Calculated properties

Formula & Space group & System & Theory & Remark & Result & experiment \\
\hline
RuCuAl intermetallic & I4mm, no. 107 & - & PET-OMat-S (machine-learned potential) & without LO-TO splitting & highest Γ-point phonon frequency 295 cm-1 & - \\
indium gallium zinc oxide (InGaZnO$_4$) & R3m, no. 160 & (11-20) biaxial strain, ε$_∥$ = -3%, ε$_⊥$ = 0 & TASK & - & calculated band gap E$_g$ 2.88 eV & unstrained InGaZnO4 (R-3m): band gap = 3.27 eV (powder, optical gap) \\
platinum palladium nickel germanide (PtPd$_2$NiGe$_2$) & P-4m2, no. 115 & - & HSE & - & calculated band gap E$_g$ 0.00 eV & - \\
strontium titanium fluoride (SrTiF$_6$) & R-3m, no. 166 & - & DFT-LDA & - & V/N 12.1 Å³/atom & - \\
ScRhPtSn intermetallic & I-4m2, no. 119 & - & GGA-PBEsol & - & θ$_D$^el 305.1 K & - \\
gallium antimonide (GaSb) & - & under 1.5 GPa & vdW-DF3-opt2 & - & V/N 28.2 Å³/atom & - \\
Mg5PdZn & P4/mmm & - & HISS & - & lowest ω$_{opt}$(Γ) (< 0 if imaginary) 98.98 cm-1 & - \\
KNaCu2TeSe & C2/m & - & HLE17 & - & reciprocal of the direction-averaged inverse hole effective mass 0.310 m₀ & - \\
FeCo2PdN & P4/mmm & +2.25% shear strain between [110] and [001] & OFR2 & - & magnetic moment per atom 1.24 μB per atom & - \\
Sc$_2$GeTe & R3m, no. 160 & - & PET-MAD-S 1.6 (machine-learned potential) & - & second-order elastic constant C$_{44}$ 41.51 GPa; Poisson's ratio (Voigt–Reuss–Hill average) 0.246; polycrystalline longitudinal elastic wave velocity v$_l$ 4.706 km/s; v$_t$ (polycrystal) 2.730 km/s; θ$_D$^el 314.5 K & - \\
Ga$_2$S$_2$Se & Cc, no. 9 & (001)-plane biaxial strain: -3% & HSE & - & calculated band gap E$_g$ 2.77 eV & - \\
Hf2N2Se & P-3m1 & - & mTASK & - & calculated band gap E$_g$ 1.46 eV & - \\